{"formula": "BaSrTi2O6 (BST50)", "sg": "Fm-3m", "xc": "PBE", "remark": "doubtful: the cell and its end members may not have kept one structure", "energy of mixing from SrTiO3 and BaTiO3 in the I4/mcm structure [meV/atom]": 6.561}
{"formula": "HfN (hafnium nitride)", "sg": "P6_3/mmc", "xc": "PBE", "density of states within about 0.2 eV of the Fermi level [states/eV per atom]": 0.264}
{"formula": "CuPt-type In0.5Ga0.5As", "case": "(11-20) surface plane, slab thickness = 10.4 Å", "xc": "PBEsol", "ionization energy [eV]": 4.91}
{"formula": "C15 HfFe2", "sg": "Fd-3m", "xc": "PBE", "density of states within about 0.4 eV of the Fermi level [states/eV per atom]": 0.790, "spin polarisation near the Fermi level [%]": -7.56, "largest spin moment on one atom [μB]": 1.917}
{"formula": "SrPbTe2", "sg": "R-3m", "case": "(11-20) surface, 9.4 Å film", "xc": "HSE06@PBE", "electron affinity [eV]": 2.83}
{"formula": "Ta (tantalum)", "sg": "Im-3m", "case": "(110) surface plane, slab thickness = 11.7 Å", "xc": "MACE-MPA-0 (machine-learned potential)", "surface energy [J/m2]": 2.21, "expt.": "Ta (bcc, Im-3m): mean surface energy = 2.8 J/m²"}
{"formula": "TiSiC2", "sg": "R3m", "case": "(11-20) surface plane, slab thickness = 7.9 Å", "xc": "PBEsol", "surface energy [J/m2]": 2.12}
{"formula": "rucklidgeite (PbBi2Te4)", "case": "2D form, number of layers: 2", "xc": "rev-vdW-DF2", "ionization energy [eV]": 5.20}
{"formula": "Ti3WC2", "sg": "Ima2", "case": "neutral carbon vacancy (V_C) (next to 4 Ti and 2 W), 24-atom cell, chemical potentials of the pure elements", "xc": "PBE", "defect formation energy [eV]": 2.26}
{"formula": "Al4GeO8", "sg": "C2/m", "case": "(001) surface, 22.8 Å film", "xc": "LDA", "electron affinity [eV]": 4.74}
{"formula": "CsIO3 (cesium iodate)", "sg": "R3m", "case": "neutral native iodine interstitial (I_i), 35-atom cell, chemical potentials of the pure elements", "xc": "PBE", "remark": "doubtful: it includes the strain energy of another functional's geometry", "defect formation energy [eV]": 3.26}
{"formula": "LiH (lithium hydride)", "sg": "Fm-3m", "xc": "RPBE", "volume [Å³/atom]": 8.5, "expt.": "volume = 8.16 Å³/atom (diffraction)"}